Calculated properties

| Formula | Symmetry | Case | Method | Remark | Volume [Å³ per atom] | experiment |
|---|---|---|---|---|---|---|
| SnIn2Se2Te2 | Imm2 | - | GGA-PBEsol | - | 28 | - |
| Zr2NiSbP | P63/mmc | - | MACE-MPA-0 (machine-learned potential) | - | 18 | - |
| tetragonal Nb2VW3 | P4/mmm | - | GGA-PBEsol | - | 16 | - |
| Cu2ZnCl4 | I-42m | - | GGA-PBEsol | - | 21 | - |
| cubic Ni2CuSn | Fm-3m | +2% strain applied along the [110] axis | r2SCAN+SOC | - | 13 | unstrained Ni2CuSn (Fm-3m): volume = 13.05 Å³/atom (diffraction) |
| pyrochlore Lu2V2O7 | Fd-3m | at 4 GPa | CHGNet 0.3.0 (machine-learned potential) | - | 11 | - |
| monoclinic Sr4SbPBr2 | P21/m | - | HSE | - | 35 | - |
| Hf2Mo | C2/m | - | PET-OMat-S (machine-learned potential) | - | 20 | - |
| monoclinic PdTe5 | C2/m | - | GGA-PBEsol | - | 27 | - |
| orthorhombic molybdenum(VI) sulfide | Cmcm | - | rVV10 | - | 23 | - |
| monoclinic Na5NpO6 | C2/m | ε_biax = +1.5% in the (100) plane | PBEsol+D3(BJ)+SOC | - | 13 | unstrained Na5NpO6 (C2/m): volume = 13.07 Å³/atom (298 K, diffraction) |
| SbP3N4 | Cm | - | r²SCAN | - | 15 | - |
| Ni3PdPt4Ga4 | Cm | - | GGA-PBEsol | - | 14 | - |
| cubic HfPdFeGa | F-43m | - | HSE | not the ground state | 16 | - |
| monoclinic Ni3Au3Sn2 | Pm | ε_biax = +1.6% in the (001) plane | PET-OMat-S (machine-learned potential) | - | 16 | - |
| CuAgSbO3 | Pc | at 2.5 GPa | HSE | - | 13 | - |
| orthorhombic ZrRhPdCu | Pmmm | - | r²SCAN | - | 15 | - |
| rhombohedral WTi2Si2C5 | R3m | - | r²SCAN | - | 12 | - |
| C7H6Bi2 | P21 | - | r2SCAN+D3(BJ) | - | 14 | - |
| tetragonal Li2CaNb2O7 | I4/mmm | - | SevenNet-0 (machine-learned potential) | - | 12 | - |
| tetragonal Cu3SbSe4 | I-42m | +2% strain applied along the [001] axis | PET-OMat-S (machine-learned potential) | - | 23 | unstrained Cu3SbSe4 (I-42m): volume = 22.59 Å³/atom (diffraction) |
| tetragonal MgSc4Co5 | P4/mmm | - | r²SCAN | - | 15 | - |
| orthorhombic Mg5BeNiS8 | Immm | - | r2SCAN+rVV10 | - | 17 | - |
| PdNi6In3Sn2 | P-3m1 | - | r²SCAN | - | 15 | - |
| tetragonal BaMg2LaCu | P4/mmm | - | r²SCAN | - | 31 | - |
| trigonal CaLaAu2Pb2 | P-3m1 | - | HSE | - | 26 | - |
| tetragonal Ca7Bi3O2 | I4/mmm | - | r²SCAN | - | 25 | - |
| tetragonal CuAl8 | I4/mmm | - | WC | - | 16 | - |
| rhombohedral CaYSe2 | R-3m | - | GGA-PBEsol | - | 24 | - |
| A15 niobium-three-tin | Pm-3n | - | r2SCAN+SOC | - | 19 | volume = 18.42 Å³/atom (diffraction) |
| CaSnO3 | R-3 | - | HSE | - | 13 | volume = 13.29 Å³/atom (diffraction) |
| trigonal Fr2KI3 | P-3m1 | P3m1 site ordering, fraction of unlike pairs = 17% | HSE | - | 57 | - |